Calculated properties

Q: What does PET-OMat-S (machine-learned potential) give for Al2InN3 (space group No. 119) (-3% biaxial strain in the (001) plane)?
A: The κl,avg (300 K) is 94.82 W/m·K, the phonon thermal conductivity perpendicular to the c-axis at 300 K is 117.4 W/m·K and the average κL at 300 K (isotopically pure) is 95.42 W/m·K.

Task: estimate the PET-OMat-S (machine-learned potential) result for zinc-blende AlP (+0.5% biaxial strain in the (001) plane).
Answer: κl,avg (300 K) 87.92 W/m·K, phonon thermal conductivity perpendicular to the c-axis at 300 K 88.08 W/m·K, c-axis lattice thermal conductivity at 300 K 87.61 W/m·K and average κL at 300 K (isotopically pure) 87.92 W/m·K
In the lab, unstrained AlP (cubic, F-43m) shows a thermal conductivity of 92 W/(m K). In the lab, unstrained AlP (zincblende, F-43m) shows a thermal conductivity of 0.9 W/(cm K) and a thermal conductivity of 90 W/(m K) (298 K).

Task: estimate the PET-OMAD-S (machine-learned potential) result for Zn2HgS3 (space group No. 156) (remark: doubtful).
Answer: κl,avg (300 K) 2.898 W/m·K, phonon thermal conductivity perpendicular to the c-axis at 300 K 3.530 W/m·K, c-axis lattice thermal conductivity at 300 K 1.634 W/m·K and average κL at 300 K (isotopically pure) 2.988 W/m·K

Q: What does PET-OMAD-S+D3(BJ) (machine-learned potential) give for antifluorite K2Se (space group Fm-3m) (at 1 GPa)?
A: The κl,avg (300 K) is 4.409 W/m·K and the average κL at 300 K (isotopically pure) is 4.462 W/m·K.

Task: estimate the PBEsol result for zinc-blende CdS (space group F-43m).
Answer: κl,avg (300 K) 15.82 W/m·K and average κL at 300 K (isotopically pure) 16.70 W/m·K
In the lab, CdS (P63mc) shows a thermal conductivity of 20 W/(m K) (300 K, approximate).

Q: What does PET-OMat-S (machine-learned potential) give for 2H-NbLiS2 (at 12 GPa)?
A: The κl,avg (300 K) is 20.24 W/m·K, the phonon thermal conductivity perpendicular to the c-axis at 300 K is 23.79 W/m·K, the c-axis lattice thermal conductivity at 300 K is 13.13 W/m·K and the average κL at 300 K (isotopically pure) is 20.74 W/m·K.

Task: estimate the PBEsol result for zinc-blende BP (space group No. 216).
Answer: κl,avg (300 K) 498.4 W/m·K and average κL at 300 K (isotopically pure) 557.8 W/m·K
In experiments on it, the thermal conductivity is 4.6 W/(cm K) (zincblende).

Q: What does PBEsol give for B1 SrS (at 8 GPa)?
A: The κl,avg (300 K) is 30.52 W/m·K and the average κL at 300 K (isotopically pure) is 31.09 W/m·K.

Q: What does PET-OMat-S (machine-learned potential) give for cubic perovskite CaCsF3 (at 2 GPa)?
A: The κl,avg (300 K) is 2.864 W/m·K and the average κL at 300 K (isotopically pure) is 2.878 W/m·K.

Task: estimate the PET-MAD-S 1.6+D3(BJ) (machine-learned potential) result for HfSiO4 (space group I41/amd).
Answer: κl,avg (300 K) 21.25 W/m·K, phonon thermal conductivity perpendicular to the c-axis at 300 K 18.86 W/m·K, c-axis lattice thermal conductivity at 300 K 26.01 W/m·K and average κL at 300 K (isotopically pure) 21.42 W/m·K
When HfSiO4 (I41/amd) is measured, the thermal conductivity is 11 W/(m K) (polycrystal, 295 K).

Task: estimate the PET-OMat-S+D3(BJ) (machine-learned potential) result for half-Heusler ScAuSn (space group F-43m).
Answer: κl,avg (300 K) 10.10 W/m·K and average κL at 300 K (isotopically pure) 10.19 W/m·K
As measured, ScAuSn (F-43m) has a thermal conductivity of 11 W/(m K) (polycrystal, 295 K, less the electrons' part, flash diffusivity with Dulong-Petit heat capacity).

Task: estimate the PET-OMat-S (machine-learned potential) result for ScAlN2 (space group R-3m).
Answer: κl,avg (300 K) 16.42 W/m·K, phonon thermal conductivity perpendicular to the c-axis at 300 K 17.16 W/m·K, c-axis lattice thermal conductivity at 300 K 14.92 W/m·K and average κL at 300 K (isotopically pure) 16.42 W/m·K

Q: What does PET-OMat-S+D3(BJ) (machine-learned potential) give for AlBNP (space group No. 156) (at 4 GPa)?
A: The κl,avg (300 K) is 204.4 W/m·K, the phonon thermal conductivity perpendicular to the c-axis at 300 K is 242.3 W/m·K, the c-axis lattice thermal conductivity at 300 K is 128.7 W/m·K and the average κL at 300 K (isotopically pure) is 209.2 W/m·K.

Q: What does PET-OMAD-S (machine-learned potential) give for cubic BaF2 (+1.5% uniaxial strain along [110])?
A: The κl,avg (300 K) is 4.831 W/m·K and the average κL at 300 K (isotopically pure) is 4.839 W/m·K.
Measurements on unstrained BaF2 (Fm-3m) find a thermal conductivity of 11.7 W/(m K).

Q: What does PET-OMAD-S (machine-learned potential) give for antifluorite Be2C (at 5 GPa)?
A: The κl,avg (300 K) is 120.5 W/m·K and the average κL at 300 K (isotopically pure) is 122.3 W/m·K.
Measurements on Be2C (CaF2 type, Fm-3m) at ambient pressure find a thermal conductivity of 21 W/(m K).

Task: estimate the PET-OMAD-S (machine-learned potential) result for ZnAl2O4 spinel (space group Fd-3m).
Answer: κl,avg (300 K) 24.74 W/m·K and average κL at 300 K (isotopically pure) 25.41 W/m·K
Measurements on it find a thermal conductivity of 27.3 W/(m K) (ceramic, 97.0% dense, xenon flash).

Q: What does PET-OMAD-S (machine-learned potential) give for ordered In0.5Al0.5Sb (space group No. 115) (-1.5% biaxial strain in the (001) plane)?
A: The κl,avg (300 K) is 12.05 W/m·K, the phonon thermal conductivity perpendicular to the c-axis at 300 K is 12.54 W/m·K, the c-axis lattice thermal conductivity at 300 K is 11.08 W/m·K and the average κL at 300 K (isotopically pure) is 12.12 W/m·K.

Q: What does PET-OMat-S (machine-learned potential) give for c-BN (+2% biaxial strain in the (110) plane)?
A: The κl,avg (300 K) is 599.0 W/m·K and the average κL at 300 K (isotopically pure) is 1232 W/m·K.
When unstrained BN (cubic, F-43m) is measured, the thermal conductivity is 6 W/(cm K) (polycrystal).

Q: What does PET-MAD-S 1.6+D3(BJ) (machine-learned potential) give for ZnNaAs (space group No. 129) (-2.25% biaxial strain in the (001) plane)?
A: The κl,avg (300 K) is 3.781 W/m·K, the phonon thermal conductivity perpendicular to the c-axis at 300 K is 4.573 W/m·K, the c-axis lattice thermal conductivity at 300 K is 2.197 W/m·K and the average κL at 300 K (isotopically pure) is 3.812 W/m·K.

Task: estimate the PBEsol result for ordered BeSe0.5S0.5 (space group No. 115) (3 + 3 superlattice).
Answer: κl,avg (300 K) 61.47 W/m·K, phonon thermal conductivity perpendicular to the c-axis at 300 K 74.44 W/m·K, c-axis lattice thermal conductivity at 300 K 35.52 W/m·K and average κL at 300 K (isotopically pure) 86.51 W/m·K

Task: estimate the PET-OMAD-S (machine-learned potential) result for cubic ZnS (+1% biaxial strain in the (001) plane).
Answer: κl,avg (300 K) 43.28 W/m·K, phonon thermal conductivity perpendicular to the c-axis at 300 K 42.61 W/m·K, c-axis lattice thermal conductivity at 300 K 44.61 W/m·K and average κL at 300 K (isotopically pure) 49.60 W/m·K
In experiments on ZnS (cubic, F-43m), the thermal conductivity is 27 W/(m K) (single crystal, undoped). In experiments on unstrained ZnS (F-43m), the thermal conductivity is 27 W/(m K) (300 K).

Q: What does PET-OMAD-S+D3(BJ) (machine-learned potential) give for B3 BeTe (at 1.5 GPa)?
A: The κl,avg (300 K) is 104.7 W/m·K and the average κL at 300 K (isotopically pure) is 175.4 W/m·K.

Task: estimate the PET-OMAD-S+D3(BJ) (machine-learned potential) result for hexagonal ZnTe (space group No. 186) (+1.6% uniaxial strain along [0001]).
Answer: κl,avg (300 K) 17.90 W/m·K, phonon thermal conductivity perpendicular to the c-axis at 300 K 17.29 W/m·K, c-axis lattice thermal conductivity at 300 K 19.14 W/m·K and average κL at 300 K (isotopically pure) 18.69 W/m·K
Measurements on unstrained ZnTe (F-43m) find a thermal conductivity of 18 W/(m K) (300 K). Measurements on unstrained ZnTe (cubic, F-43m) find a thermal conductivity of 0.18 W/(cm K) (300 K).

Task: estimate the PET-MAD-S 1.6 (machine-learned potential) result for Be2MgN2 (space group No. 164) (at 4.5 GPa).
Answer: κl,avg (300 K) 44.48 W/m·K, phonon thermal conductivity perpendicular to the c-axis at 300 K 51.30 W/m·K, c-axis lattice thermal conductivity at 300 K 30.82 W/m·K and average κL at 300 K (isotopically pure) 47.00 W/m·K